| crystal | space group | case | theory | remark | result | experiment |
|---|---|---|---|---|---|---|
| Rh3Sn2Ge2 | I213 | - | r²SCAN | - | theoretical density 9.16 g/cm^3; cohesive energy per atom 4.62 eV per atom; N(E$_{F}$) 0.467 per eV per atom | - |
| Pt$_{4}$Cu$_{3}$Al | I4/mmm | - | r²SCAN | - | net magnetization 0.00 μB per atom | - |
| Ti$_{8}$FeRh$_{3}$ | P4/mmm | - | r²SCAN | - | theoretical density 6.91 g/cm^3; energy relative to the most stable decomposition products 21 meV per atom; cohesive energy per atom 5.39 eV per atom; N(E$_{F}$) 0.55 per eV per atom | - |
| Cs2PdBr5 | I4/mmm | - | HSEsol | - | heat of formation -1.24 eV per atom | - |
| Li$_{3}$V$_{5}$O$_{8}$ | R$\bar{3}$m | - | r2SCAN+U | - | mean atomic volume 9.2 Å³/atom | - |
| Ca$_{2}$ZrO$_{4}$ | P2$_{1}$/c | - | r²SCAN | - | net magnetization 0.00 μB per atom | - |
| arsenic trioxide (As$_{2}$O$_{3}$) | Fdd2 | gap: HSE06, wavelength: 589, thickness: 500 | an independent-particle absorption spectrum (r2SCAN+rVV10, shifted to HSE06's gap) | - | Abbe number V$_{d}$ 27.6 | - |
| marcasite FeS2 | Pnnm | no spin | r²SCAN | - | theoretical density 4.93 g/cm^3; cohesive energy per atom 4.04 eV per atom | FeS2 (marcasite, Pnnm): density 4.85 g/cm³ (specific gravity), cohesive energy 3.92 eV per atom |
| Cs$_{3}$Cr$_{2}$F$_{12}$ | R3m | - | r2SCAN+U | the magnetic order is undecided | max. atomic moment 1.46 μB; magnetic polarization J 0.10 T; absolute DOS spin polarization at E$_{F}$ 100 %; min(E$_{non}$-FM) − E$_{FM}$ 1 meV per magnetic atom | - |
| Ba$_{2}$LaTaO$_{6}$ | P2$_{1}$/c | - | HSE | - | calculated energy gap 5.12 eV | - |
| rhombohedral MnLa2C6Sb | No. 160 | - | r2SCAN+rVV10 | - | max. atomic moment 3.59 μB; magnetic polarization J 0.00 T; absolute DOS spin polarization at E$_{F}$ 0.0 %; min(E$_{non}$-FM) − E$_{FM}$ -68 meV per magnetic atom | - |
| RaNiMn2O6 | Cm | - | r2SCAN+U | the magnetic order is undecided | net magnetization 0.40 μB per atom | - |
| magnesium indium telluride (MgIn$_{2}$Te$_{4}$) | I$\bar{4}$ | - | the RPA on the volume (on PBEsol's orbitals) | - | RPA equilibrium volume 34.98 Å³/atom | - |
| K$_{2}$Ni$_{3}$O$_{6}$(O$_{2}$) | P$\bar{1}$ | - | r2SCAN+U | - | theoretical density 3.38 g/cm^3; N(E$_{F}$) 0.16 per eV per atom | - |
| MgCu2-type lanthanum dialuminide | - | - | BEEF-vdW | - | mean atomic volume 22.4 Å³/atom | - |
| Mg$_{2}$ZrTiO$_{6}$ | R3 | - | r2SCANh | - | net magnetization 0.00 μB per atom | - |
| SrLaNiO$_{4}$ | P4/mmm | - | r²SCAN | the magnetic order is undecided | net magnetization 0.00 μB per atom | - |
| MnRuAs | P$\bar{6}$2m | - | GGA-PBE | - | mean atomic volume 14.8 Å³/atom | volume 14.76 Å³/atom (diffraction) |
| ordered Cs$_{0.75}$Li$_{0.25}$F | I$\bar{4}$3m | - | r²SCAN | - | net magnetization 0.00 μB per atom | - |
| Pb$_{6}$Mg$_{2}$Ge$_{11}$O$_{30}$ | P3 | - | r2SCAN+rVV10 | - | elastic shear modulus 42 GPa; modulus of elasticity 102 GPa | - |
| Rb$_{2}$CrF$_{6}$ | C2/m | - | r2SCAN+rVV10 | - | heat of formation -3.08 eV per atom | - |
| Na3AuPb4 | Pmmn | - | r2SCAN+rVV10 | - | mean atomic volume 29.5 Å³/atom | - |
| LaOs$_{5}$B$_{4}$ | P2/m | - | GGA-PBE | - | mean atomic volume 12.8 Å³/atom | - |
| fluorite-type vanadium dihydride | - | double counting: fixed, kelvin: 600 | PBEsol+DMFT at 600 K with a fixed double counting | - | magnetic-ion PDOS normalized to the total DOS at the poorer DMFT gap edge (0 when the gap is absent or determined by a wide band) 0.0 % | - |
| Cs$_{2}$AuOBr | C222$_{1}$ | - | r2SCAN+rVV10 | - | theoretical density 5.93 g/cm^3; energy relative to the most stable decomposition products 87 meV per atom; cohesive energy per atom 3.25 eV per atom | - |
| LaNiO3 | Pm-3m | - | r²SCAN | - | mean atomic volume 11.1 Å³/atom | LaNiO3 (R-3c): volume 11.30 Å³/atom (diffraction) |
| W$_{8}$Os$_{2}$C$_{7}$ | R$\bar{3}$m | - | r²SCAN | - | net magnetization 0.00 μB per atom | - |
| anti-Ruddlesden-Popper Ba$_{4}$Sb$_{2}$O | - | - | r2SCAN+rVV10 | - | mean atomic volume 35.9 Å³/atom | volume 33.55 Å³/atom (diffraction) |
| FeOs | Pm-3m | - | r²SCAN | - | heat of formation 0.14 eV per atom | - |
| PbThF6 | P-6 | - | r2SCAN+rVV10 | - | heat of formation -3.75 eV per atom | - |
| AgBiO$_{2}$ | C2/m | - | HSE | - | calculated energy gap 2.50 eV | - |
| lithium cobalt phosphate (LiCoPO$_{4}$) | Cc | - | r2SCAN+U | - | net magnetization 0.00 μB per atom | LiCoPO4 (olivine, orthorhombic, Pnma): saturation moment per atom 0.5143 μB (along b, pulsed-field magnetization) |